Computed values

At the r2SCAN+rVV10 level, MgCd5As4 [I41/a] shows a bulk modulus of 55 GPa.
At the DFT-r2SCAN level, rock-salt hafnium nitride shows a bulk modulus of 284 GPa. When it is measured, the bulk modulus is 306 GPa (rock salt).
According to DFT-r2SCAN, trigonal BaO6SnTe [P312] has a bulk modulus of 94 GPa.
According to DFT-r2SCAN, tetragonal ruthenium monoboride [I4_1md] has a bulk modulus of 319 GPa. Experimentally, RuB (P-6m2) has a bulk modulus of 261 GPa (powder).
According to DFT-r2SCAN, Ca4MgNi [F-43m] has a bulk modulus of 28 GPa.
At the DFT-r2SCAN level, rhombohedral Be15Cu2Ti2 [R-3m] shows a bulk modulus of 136 GPa.
According to r2SCAN+rVV10, orthorhombic Ga6LiSi [Imm2] has a bulk modulus of 57 GPa.
At the DFT-r2SCAN level, monoclinic AlGa2GeOsTc [C2] shows a bulk modulus of 195 GPa.
According to DFT-r2SCAN, cubic Cu4MnSn [F-43m] has a bulk modulus of 126 GPa.
At the DFT-r2SCAN level, tetragonal zinc hydride [P4_2/mnm] shows a bulk modulus of 78 GPa.
At the r2SCAN+U level, orthorhombic Ba5Cu7K7O12 [Amm2] shows a bulk modulus of 51 GPa.
At the DFT-r2SCAN level, orthorhombic GaHoSc [Pnma] shows a bulk modulus of 69 GPa.
According to DFT-r2SCAN, rhombohedral BeS2Zn [R3m] has a bulk modulus of 86 GPa.
According to r2SCAN+rVV10, cubic CuRbS3Te [P2_13] has a bulk modulus of 14 GPa.
At the DFT-r2SCAN level, LiRu7N2 [R3m] shows a bulk modulus of 268 GPa.
At the r2SCAN+U level, orthorhombic CaCu2O3 [Cmmm] shows a bulk modulus of 120 GPa.